Crystal, Space group, Case, Functional, Result, experiment
Rb3Cu2Ti2Cl13, "Pmm2, No. 25", -, r2SCAN+rVV10, net spin moment 0.00 Bohr magnetons per atom, -
NbTe2I2, "P-1, No. 2", -, r2SCAN+rVV10, calculated energy band gap 0.63 eV, -
Mn3PN4, "I-42m, No. 121", -, r²SCAN, ρ_calc 4.81 g cm⁻³; E_coh per atom 4.68 eV/atom; N(E_F) 0.041 per eV per atom, -
Ag3Sb, "Pmmn, No. 59", -, r²SCAN, volume per atom 19.5 Å³/atom, volume 19.03 Å³/atom (diffraction)
NbMn2, P63/mmc, no spin, r²SCAN, formation enthalpy 0.15 eV/atom, "NbMn2 (P63/mmc): formation enthalpy -45.2 kJ/mol (at 298 K, by drop calorimetry)"
Li6MgSn, "Fm-3m, No. 225", -, r²SCAN, net spin moment 0.00 Bohr magnetons per atom, -
BeSO4, "C2221, No. 20", -, GGA-PBE, ρ_calc 2.40 g cm⁻³; decomposition energy ΔE_d (compound minus competing phases) 10 meV per atom; E_coh per atom 5.02 eV/atom, "BeSO4 (tetragonal, I-4): density 2.5 g/cm³ (298 K)"
Ni4MnO5, "I4/m, No. 87", -, r2SCAN+U, net spin moment 0.00 Bohr magnetons per atom, -
TlCuZrSe3, Cmcm, -, HSE, calculated energy band gap 1.05 eV, -
Na2AuSb, "Cmcm, No. 63", -, HSE06 with spin-orbit coupling, calculated energy band gap 0.56 eV, -
CsBaSb, "P4/nmm, No. 129", -, HSE, calculated E_g (direct) 1.58 eV, -
Ba3SbI3, "Pm-3m, No. 221", -, r2SCAN+rVV10, volume per atom 48.5 Å³/atom, -